| formula | symmetry | system | functional | remark | result | experiment |
|---|---|---|---|---|---|---|
| Ag$_{6}$Au$_{2}$Al | Immm, #71 | - | PBEsol | - | V/N 17 A^3/atom | - |
| trirutile-type nickel antimonate | - | (100) surface, film thickness 4.7 Å | PBEsol | - | net magnetic moment μ 0.2 μ_B/atom | - |
| TaRh$_{3}$ | - | (111)-oriented film, thickness of about 11 Å, with substitution of the outermost Rh by Co | r2SCAN | - | work function Φ 4.6 eV | - |
| barite-type barium chromate | - | (100) surface, film thickness 9.0 Å | r2SCAN | - | γ$_{surf}$ 0.5 J/m2 | - |
| BaPd$_{4}$B | Pnma, #62 | - | MGGAC | - | D(E) averaged from about 0.4 eV below to about 0.4 eV above E$_{F}$ 0.285 states/eV per atom | - |
| Mg6GaSn | P4/mmm | Ge substituting for Sn, 1 in 8 | r2SCAN | - | cell length a 4.374 Å; lattice parameter c 8.773 Å; average bond length at the dopant site (12 nearest neighbors) 3.088 Å; change in cell volume per atom -0.686 % | - |
| Ru$_{4}$Zn$_{2}$GaGe | P4/mmm, #123 | - | PBEsol | - | D(E) averaged from about 0.4 eV below to about 0.4 eV above E$_{F}$ 0.991 states/eV per atom | - |
| Ge$_{3}$Si$_{6}$C | R3m, #160 | - | PBEsol | - | lowest zone-centre optic mode frequency (negative when imaginary) 60.73 1/cm | - |
| MnFe2Ni2 | P4/mmm | Cr substituting for Fe (next to 4 Fe, 4 Mn and 4 Ni), 12.5% Cr | LDA | doubtful | D(E) averaged from about 0.4 eV below to about 0.4 eV above E$_{F}$ 1.382 states/eV per atom; spin polarization near the Fermi level -11.87 %; net spin magnetisation per cell 29.76 Bohr magnetons; largest local spin magnetic moment μ$_{spin}$ 2.709 Bohr magnetons | - |
| HfTi$_{3}$Si$_{4}$ | Pmc2$_{1}$, #26 | - | r2SCAN+SOC | - | D(E) averaged from about 0.4 eV below to about 0.4 eV above E$_{F}$ 0.351 states/eV per atom | - |
| CaAu$_{2}$GaAl | I$\bar{4}$m2, #119 | (100) surface, film thickness 8.3 Å | r2SCAN | - | D(E) averaged from about 0.2 eV below to about 0.2 eV above E$_{F}$ 0.538 states/eV per atom | - |
| TiPtCu$_{2}$ | P2$_{1}$/m, #11 | - | BLYP | doubtful: the average over energy may be far from the value at the Fermi level itself, and can even change the other way | D(E) averaged from about 0.4 eV below to about 0.4 eV above E$_{F}$ 0.585 states/eV per atom | - |
| EuFeO$_{3}$ | Pnma, #62 | - | PET-OMat-S (machine-learned potential) | not the ground state | V/N 12 A^3/atom | volume 11.57 Å³/atom (diffraction) |
| Hf$_{2}$CuIn | I4/mmm, #139 | - | PBEsol | - | theoretical band gap E$_{g}$ 0.0 eV | - |
| TiNbMo5 | Fmm2 | - | PBEsol | - | Debye temperature from elastic constants 420.0 K | - |
| TiTaNbIr | F$\bar{4}$3m, #216 | (110) surface, film thickness 13.4 Å | MS-B86bl | - | work function Φ 4.3 eV | - |
| LiZrPtGa | F-43m | neutral Zr vacancy, 32-atom cell | HSE06 | - | theoretical max. energy gap near E$_{F}$ 1.099 eV; theoretical ε(lowest unoccupied) − ε(highest occupied) 0.000 eV | - |
| Mg$_{3}$Ru$_{2}$Ga$_{3}$ | P$\bar{6}$2m, #189 | neutral Ga on the Mg site, 24 atoms per supercell, pure elements as reference | SCAN | doubtful: it includes the strain energy of another functional's geometry | energy of formation 0.1 eV | - |
| Cd$_{3}$ZnSe$_{3}$Te | Pm, #6 | neutral Zn on the Cd site (site 1 of 3), 32 atoms per supercell, pure elements as reference | PBEsol | - | energy of formation -0.1 eV | - |
| Ga2Si2O7 | C2/m | (110) surface, 9.7 Å film | r2SCAN | - | ionization potential 8.2 eV | - |
| Co$_{7}$ReFe$_{8}$ | I4/mmm, #139 | dopants close together | r2SCAN | - | minimum distance between the two rhenium atoms 2.775 Å | - |
| IrRh$_{2}$In$_{3}$ | Cmmm, #65 | (010) surface, film thickness 13.1 Å | HSE06 | doubtful: it includes the strain energy of another functional's geometry | γ$_{surf}$ 1.4 J/m2 | - |
| CaPd4Al6 | P-6m2 | Pt substituting for Pd (9-fold site), 1 in 12 | HSE06 | doubtful: it includes the strain energy of another functional's geometry | ΔE$_{sub}$ -0.8 eV | - |
| SrPdZnGe$_{2}$ | I$\bar{4}$m2, #119 | (100) surface, film thickness 4.3 Å | HSE06 | - | theoretical band gap E$_{g}$ 0.0 eV | - |